DFT results

[SevenNet-l3i5 (machine-learned potential)] K2RuCl6 (P-3m1) (remark: doubtful: it relaxed to a cell whose proportions differ from the given one's by over 8%): E_form = -1.22 eV atom⁻¹
[r2SCAN] Zr8V (No. 139), +3% (001) biaxial strain: unit cell dimension a = 11.45 Å, c-axis length = 3.108 Å, density = 6.368 g cm⁻³, average nearest-neighbour interatomic distance = 3.010 Å, minimum first-shell distance around Zr = 2.932 Å, longest Zr–neighbour distance in the first coordination sphere = 3.516 Å
[BEEF-vdW] Al2Co5Ni (No. 139): E_form = -0.21 eV atom⁻¹
[r²SCAN+rVV10] PbSn4O9 (No. 5): m_h* (harmonic average over directions) = 1.922 m0
[PBEsol+DMFT] Mn2Fe2CoNi3 (No. 69) (remark: doubtful: the cells may differ in a second way, such as a distortion that only some of them made, so their differences needn't come from the stated change): largest persistent d-electron local moment in the paramagnet = 2.539 Bohr magnetons, largest instantaneous d-shell magnetic moment = 3.028 Bohr magnetons
[HISS] Fe4PdPtB4 (No. 83), collinear AFM, moments changing sign from one (001) plane to the next: DOS within ~0.4 eV of E_F = 0.290 states/eV per atom, largest local magnetic moment (spin contribution) = 3.069 Bohr magnetons
[MACE-MPA-0 (machine-learned potential)] Ga2ScAl3N4P2 (No. 8), +1% (001) biaxial strain: mean atomic volume = 14.9 A^3/atom
[r2SCAN] Mn23C6 (No. 225), pressure: 6 GPa (remark: doubtful): DOS within ~0.4 eV of E_F = 0.755 states/eV per atom, spin polarization near E_F = 0.39 %, largest local magnetic moment (spin contribution) = 3.361 Bohr magnetons
[HSE06] chalcopyrite AgAlSe2 (No. 122), -0.5% (001) biaxial strain: calculated bandgap energy = 2.33 eV; vs experiment: unstrained AgAlSe2 (I-42d): band gap = 2.55 eV
[rVV10] fluorite-type NpH2, +1.6% (001) biaxial strain (remark: not the ground state): DOS within ~0.2 eV of E_F = 1.279 states/eV per atom, ⟨v_F⟩ = 1.398 10⁵ m/s, spin polarization near E_F = 70.69 %, largest local magnetic moment (spin contribution) = 3.094 Bohr magnetons, strain energy per atom = 1.621 meV per atom, avg. in-plane stress (+ = tension) = 1.231 GPa
[PET-OMat-S (machine-learned potential)] Co4CuIn5 (No. 123): mean atomic volume = 15.6 A^3/atom
[r2SCAN] BeCdHgTe3 (No. 156): effective mass of electrons = 0.08 m0
[PBEsol] CaSiN2 (No. 122) (remark: without LO-TO splitting): highest phonon wavenumber at q = 0 (without LO–TO splitting) = 898 cm⁻¹
[PBEsol+D3(BJ)] Pb2SnSi3C6 (No. 1) (remark: doubtful: it includes the strain energy of another functional's geometry): E_form = 0.79 eV atom⁻¹
[HSE06] Ca3YPt4 (No. 139), +0.75% strain applied along the [001] axis: calculated bandgap energy = 0.00 eV
[MN12-SX] TeO3 (No. 40): calculated smallest valence-to-conduction band gap at the same k-point = 3.074 eV
[SevenNet-0 (machine-learned potential)] La2OSeF2 (No. 166): second-order elastic constant C44 = 32.28 GPa, polycrystalline Poisson's ratio ν (Hill average) = 0.311, longitudinal sound speed in the polycrystalline material = 4.566 km/s, transverse acoustic velocity v_T in polycrystalline form = 2.392 km/s, elastic-constant Debye temperature T_D = 299.7 K
[HSE06] YMn2Ga2 (No. 139) (remark: not the ground state): calculated bandgap energy = 0.00 eV
[r2SCAN] TiCoRhSi (No. 65), under biaxial strain of +2% in the (001) plane, other dimensions fixed: DOS within ~0.4 eV of E_F = 0.601 states/eV per atom, strain energy per atom = 15.69 meV per atom, avg. in-plane stress (+ = tension) = 9.942 GPa
[MACE-MPA-0 (machine-learned potential)] LaZrPd6 (No. 123), +0.75% strain applied along the [100] axis: mean atomic volume = 17.8 A^3/atom
[HSE06] Ag3Pd3InSb (No. 44), -1.2% (010) biaxial strain: mean atomic volume = 17.4 A^3/atom
[rev-vdW-DF2] Sn2PtSe6 (No. 12), under biaxial strain of +2% in the (001) plane, other dimensions fixed: strain energy per atom = 5.733 meV per atom, avg. in-plane stress (+ = tension) = 1.851 GPa
[PBEsol] PtSn4 (No. 152): DOS within ~0.4 eV of E_F = 0.394 states/eV per atom, Hill shear modulus = 27.71 GPa, Young's modulus (Voigt–Reuss–Hill average) = 74.09 GPa, second-order elastic constant C11 = 110.6 GPa, second-order elastic constant C12 = 60.20 GPa, second-order elastic constant C13 = 56.00 GPa
[RPA@PBEsol] FeCSi (C2/m), spins ferromagnetic (remark: doubtful: it includes the strain energy of another functional's geometry): E_form = 0.34 eV atom⁻¹
[r2SCAN] SrIrGe3 (No. 107): unit cell dimension a = 4.480 Å, c-axis length = 10.11 Å, density = 8.148 g cm⁻³, average nearest-neighbour interatomic distance = 2.609 Å, minimum first-shell distance around Sr = 3.290 Å, longest Sr–neighbour distance in the first coordination sphere = 3.539 Å
[r2SCAN] Zr3TaSi2 (No. 164): density = 7.723 g cm⁻³, average nearest-neighbour interatomic distance = 2.768 Å, unit cell dimension a = 4.731 Å, c-axis length = 5.665 Å, Si-site bond length averaged over the 11 nearest neighbours = 2.940 Å
[PET-OMat-S (machine-learned potential)] SrNiCoSn2 (No. 129): softest optical mode frequency at q = 0 (negative if unstable) = -28.52 cm⁻¹
[PET-OMat-S (machine-learned potential)] Pt3Pd2Cu (No. 164): Hill shear modulus = 57.12 GPa, Young's modulus (Voigt–Reuss–Hill average) = 156.7 GPa, second-order elastic constant C11 = 324.6 GPa, second-order elastic constant C12 = 157.9 GPa, second-order elastic constant C13 = 144.3 GPa, second-order elastic constant C33 = 292.4 GPa
[LAK] RhCu5 (No. 123) (remark: doubtful: it includes the strain energy of another functional's geometry): E_form = 0.05 eV atom⁻¹
[HSE06] stannite Cu2ZnSnS4, +0.75% strain applied along the [110] axis: calculated bandgap energy = 1.29 eV
[r2SCAN] CdVO3 (No. 140): E_form = -2.08 eV atom⁻¹
[PBEsol] CaYFe2O5 (P4/mmm): net magnetic moment μ = 0.71 μB per atom